Calculated properties

compound & symmetry & case & method & remark & result & measured \\
\hline
MnCu6La4S10 & P-1 & using the r²SCAN-relaxed structure & r2SCANh & - & calculated bandgap energy 2.42 eV & - \\
rhombohedral Bi2Te3 & R-3m & - & vdW-DF3-opt2 & - & elastic stiffness constant C33 34.8 GPa; elastic stiffness constant C44 24.7 GPa; elastic stiffness constant C66 24.8 GPa & C33 = 52 GPa (Brillouin scattering near the c axis), C44 = 25 GPa (Brillouin scattering near the c axis), C66 = 23.35 GPa (single crystal, 300 K, sound velocity) \\
Rh2O3 (rhodium(III) oxide) & R-3c & using the r²SCAN-relaxed structure & G0W0@r2SCAN, plus r2SCAN's shift by spin-orbit coupling & - & calculated smallest direct band-gap energy E_g,dir 1.79 eV & Rh2O3 (III, Pbca): band gap = 1.2 eV \\
BaMgF4 & Cmc21 & - & BLYP & of the electrons alone, at long wavelengths & refractive index (RI) 1.49; double refraction 0.0322 & refractive index = 1.4674 (single crystal, greatest principal value) \\
Sn2LiAs2 & R-3m & - & HSEsol & - & E_form -0.28 eV/atom & - \\
rock-salt silver chloride & - & - & r2SCAN+D3 & - & electronic dielectric constant 4.59 & electronic permittivity = 4.01 (NaCl type) \\
rhombohedral silver tantalate & R3c & - & optB86b-vdW & - & E_form -2.14 eV/atom & - \\
Sn3Zr5 & P63/mcm & - & HSE06, corrected for spin-orbit coupling & - & E_form -0.68 eV/atom & formation enthalpy = -569.6 kJ/mol (direct synthesis calorimetry) \\
AlB2-type scandium diboride & P6/mmm & - & PBE+D3 & - & B_0 202 GPa & bulk modulus = 196 GPa (powder, high-pressure X-ray diffraction) \\
Sr2CuO2Cl2 (strontium copper oxychloride) & I4/mmm & - & PBE0 & - & calculated smallest direct band-gap energy E_g,dir 4.32 eV & - \\
Fe2BP3O12 & P63/m & - & PBEsol & - & local spin moment on Fe 3.73 Bohr magnetons & - \\
LiFePO4 (lithium iron phosphate) & Pnma & - & vdW-DF3-opt2 & - & local spin moment on Fe 3.28 Bohr magnetons & ordered moment = 3.8 μB (olivine, for Fe, neutron diffraction) \\
Pd2ZrIn & Fm-3m & - & PBE0 & - & unit-cell parameter a 6.575 Å & a = 6.553 Å (polycrystal, powder X-ray diffraction) \\
CoSb2O6 & P42/mnm & - & vdW-DF-cx & - & E_form -1.32 eV/atom & - \\
CsCl-type cesium bromide & Pm-3m & - & optB88-vdW & without LO-TO splitting & highest-frequency Γ mode without LO–TO splitting 76 cm-1 & highest zone-centre phonon = 76.39 cm⁻¹ (measured phonon dispersion) \\
rock-salt europium telluride & Fm-3m & lattice parameters and atomic positions from r2SCAN+rVV10 & HSE06 & - & calculated bandgap energy 0.75 eV & optical gap = 2.06 eV (1.7 K, 4f-5d edge, optical spectroscopy) \\